compound, space group, case, method, mean atomic volume [A^3/atom], lab value
trigonal Bi2CrV, P-3m1, "(0001) biaxial strain, ε = +0.8%", GGA-PBEsol, 21.9, -
double perovskite barium nickel tungstate, -, -, GGA-PBEsol, 12.9, volume 13.12 Å³/atom (diffraction)